DFT results

wolframite-type WMgO4 / HSE06+D3 / compression modulus: 158 GPa [measured: bulk modulus 160 GPa (wolframite, powder, high-pressure x-ray diffraction)]
monoclinic potassium lead chloride (KPb2Cl5) [No. 14] / MS2 (remark: it relaxed far from the starting structure) / compression modulus: 24 GPa
Ca3Cr2Si3O12 [Ia-3d] / DFT (PBEsol) / compression modulus: 156 GPa [measured: bulk modulus 165.2 GPa (uvarovite)]
cubic V [No. 229] / optB86b-vdW / compression modulus: 191 GPa [measured: bulk modulus 157 GPa (adiabatic)]
C15 CaAl2 [Fd-3m] / PET-OMat, Reuss's bound at 300 K, on a structure that the potential relaxed and DFT didn't / compression modulus: 50 GPa [measured: bulk modulus 47 GPa]
B1 MgS / PET-OMAD, Reuss's bound at 300 K, on a structure that the potential relaxed and DFT didn't / compression modulus: 67 GPa [measured: bulk modulus 78.9 GPa (powder, high-pressure equation of state)]
orthorhombic HfPbO3 [No. 55] / LAK / compression modulus: 134 GPa [measured: bulk modulus 142 GPa (orthorhombic perovskite)]
cubic potassium niobium oxide (KNbO3) [No. 221] / LAK / compression modulus: 191 GPa [measured: KNbO3 (Amm2): bulk modulus 142 GPa (high-pressure X-ray diffraction)]
CoBr2 [P-3m1] / r²SCAN+D3, Reuss's bound, as under hydrostatic pressure (remark: D3 may have made this false) / compression modulus: 21 GPa [measured: bulk modulus 24.9 GPa]
rhombohedral bismuth manganese telluride (Bi2MnTe4) [No. 166] / revTPSS / compression modulus: 25 GPa
chrysoberyl (Al2BeO4) / DFT (PBEsol) / compression modulus: 224 GPa [measured: bulk modulus 242 GPa (chrysoberyl, single crystal, isothermal, pressure derivative assumed 4, static compression)]
monoclinic MnCuO2 / r²SCANh / compression modulus: 133 GPa [measured: bulk modulus 116 GPa (monoclinic distorted delafossite, powder, synchrotron XRD in diamond anvil cell)]
orthorhombic BeSiN2 [Pna21] / vdW-DF-cx / compression modulus: 223 GPa
cubic V4GaS8 / DFT-LDA / compression modulus: 98 GPa [measured: bulk modulus 116.3 GPa (single crystal, 295 K, single-crystal synchrotron X-ray diffraction in a diamond anvil cell)]
Eu [Im-3m] / r²SCAN+D3 / compression modulus: 16 GPa [measured: Eu (bcc, Im-3m): bulk modulus 8.3 GPa (300 K)]
fcc Ca / r²SCAN+D3 / compression modulus: 18 GPa [measured: bulk modulus 17.2 GPa (fcc, 298 K, annealed)]